Computed values

According to r2SCAN+rVV10, Ag2(SH)Cl in P4mm, #99 has a volume of 18.1 Å³ per atom.
At the r2SCAN level, Ba2AlPaO6 in Fm-3m, #225 shows a formation energy of -3.48 eV per atom.
According to r2SCAN+U, Mn3Fe2Ti(PO4)6 in P1, #1 has an other spins edge below the valence band top of 0.41 eV and an other spins edge above the conduction band bottom of 0.78 eV.
According to r2SCAN, Sc4Pd15In in P4/mmm, #123 has a mean Bader basin volume (Sc) of 9.9 Å³, a mean Bader basin volume (Pd) of 17.4 Å³ and a mean Bader basin volume (In) of 14.7 Å³.
According to r2SCAN, V2Mo4Ge3C3 in C2/c, #15 has a formation energy of -0.23 eV per atom.
At the r2SCAN level, titanium trialuminide (TiAl3) in P63/mmc, #194 shows a states at the Fermi level per eV per atom of its element (Ti 3d) of 1.27 and a states at the Fermi level per eV per atom of its element (Al 3p) of 0.19.
According to r2SCAN+U shifted to the HSE06 gap, cobalt oxyhydroxide (CoO2H) in R-3m, #166 has an onset of direct absorption at 1 per μm of 4.19 eV, a calculated onset above band gap of 0.15 eV, an onset of direct absorption at 10 per μm of 4.38 eV, a direct absorption at 589 nm of 0.00 per μm and an efficiency of an ideal solar cell 0.5 μm thick by direct absorption of 0.0 %.
According to r2SCAN, HfPd6Cu in P4/mmm, #123 has a resistivity times mean free path along worst axis of 13.3 ×10⁻¹⁶ Ω m².
According to r2SCAN, NiV2S4 in Fd-3m, #227 has a unscreened plasma energy of free electrons of 1.52 eV, a lowest plasmon of 21.39 eV, a sunlight absorbed by an opaque piece of 61 %, a daylight through a 10 nm film of 44 % and a mean interband ε2 from 800 to 2500 nm of 15.
According to r2SCAN+rVV10, ordered PuBr0.5Cl2.5 in Pm, #6 has a sizes of spin moments (with spin-orbit coupling, Pu) of 4.60 μB.
At the r2SCAN level, Sc4CoRh3 in P4/mmm, #123 shows a unscreened plasma energy of free electrons of 3.81 eV, a least unscreened plasma energy over polarisations of 3.66 eV, a lowest plasmon of 11.47 eV, a plasmonic quality −ε1/ε2 at 633 nm of 0.30, a sunlight absorbed by an opaque piece of 43 % and a daylight through a 10 nm film of 40 %.
At the r2SCAN level, Li2CaSi in Pmmn, #59 shows an interband onset of 0.92 eV, a sunlight absorbed by an opaque piece of 57 %, a daylight through a 10 nm film of 24 %, a width of hyperbolic range of 0.03 eV and a mean interband ε2 from 800 to 2500 nm of 2.4.
At the r2SCAN level, Mn2TeSe2 in Immm, #71 shows a formation energy of -0.61 eV per atom.
According to r2SCAN+rVV10, La6ZnSe5 in C2/m, #12 has a nearest neighbours (La–Zn) of 3.04 Å and a nearest neighbours (La–Se) of 3.05 Å.
At the r2SCAN level, La3Al4Si4 in Immm, #71 shows a reflectance (450 nm) of 49 %, a reflectance (550 nm) of 51 %, a reflectance (633 nm) of 57 % and a reflectance (650 nm) of 59 %.
At the r2SCAN level, Fe2WAl in P4/mmm shows a states at Fermi level with spin-orbit coupling of 0.45 per eV per atom and a cohesive energy with spin-orbit coupling of 5.13 eV/atom.
According to r2SCAN+rVV10, NaPbCu2Cl6 in P1, #1 has a nearest neighbours (Cu–Cl) of 2.31 Å, a nearest neighbours (Na–Cl) of 2.79 Å and a nearest neighbours (Pb–Cl) of 2.89 Å.
According to r2SCAN+rVV10, Nb3VS8 in R-3m, #166 has a log moment slope with log volume of 0.58 and a hydrostatic bulk modulus of 35.3 GPa.
At the r2SCAN level, PmDyO2Se in P21/m, #11 shows a distance to the next valence band of 0.10 eV.
According to r2SCAN+U, MnZr4(PO4)6 in R-3, #148 has an energy above hull of 2 meV/atom and a density of 3.30 g/cm³.
At the r2SCAN level, Ag2BrF2 in Immm shows a permittivity at 633 nm (ε1) of -3.7 and a permittivity at 633 nm (ε2) of 2.2.
At the r2SCAN level, HfTi3Bi in C2/m, #12 shows a log moment slope with log volume of 3.79 and a hydrostatic bulk modulus of 97.6 GPa.
At the r2SCAN+U level, Ba3CrSb2O9 in P-3m1, #164 shows a log moment slope with log volume of 0.13 and a hydrostatic bulk modulus of 150 GPa.
According to r2SCAN, Sr2Mg17 in P63/mmc, #194 (remark: metallic, and in good metals electrons carry most of the heat) has a bulk over shear modulus of 1.44, a longitudinal sound speed of 5.73 km/s, a transverse sound speed of 3.44 km/s, a mean sound speed of 3.80 km/s, a Debye temperature of 384 K and a minimum lattice thermal conductivity of 0.80 W/(m K).
At the r2SCAN+rVV10 level, InAsSe3 in C2/m, #12 shows a mean Bader basin volume (In) of 18.3 Å³, a mean Bader basin volume (As) of 25.3 Å³ and a mean Bader basin volume (Se) of 33.9 Å³.
At the r2SCAN+rVV10 level, Fr2NaAs in P63/mmc shows a field gradient Vzz (Fr) of 6.60 ×10²¹ V/m², a field gradient's asymmetry (Fr) of 0.00, a field gradient Vzz (Na) of 2.18 ×10²¹ V/m², a field gradient's asymmetry (Na) of 0.00, a quadrupole coupling size (Na) of 5.48 MHz and a highest NQR line (Na) of 2.74 MHz.
According to r2SCAN+rVV10, NaTl2HoI6 in R3, #146 has a volume of 41.2 Å³ per atom.
According to r2SCAN, SrPt2Ga2 in I4/mmm has a formation energy of -0.90 eV per atom.
At the r2SCAN level, CuNbO3 in P21/c shows a volume of 11.1 Å³ per atom. Experiment gives CuNbO3 (C2/m) a volume of 13.54 Å³/atom (diffraction).
According to r2SCAN+U+rVV10, Fe3(SO4)4·14H2O in P-1, #2 has a mean Bader charge (Fe) of 1.91 e, a mean Bader charge (H) of 0.65 e, a mean Bader charge (S) of 4.09 e and a mean Bader charge (O) of -1.34 e.
At the r2SCAN level, TiCo4Al in F-43m, #216 shows a magnetisation of 0.84 T and a spin polarisation at Fermi level of -51 %.
At the r2SCAN+rVV10 level, Cs3CeSc2Te6 in C2/m shows a sizes of spin moments (with spin-orbit coupling, Ce) of 1.03 μB.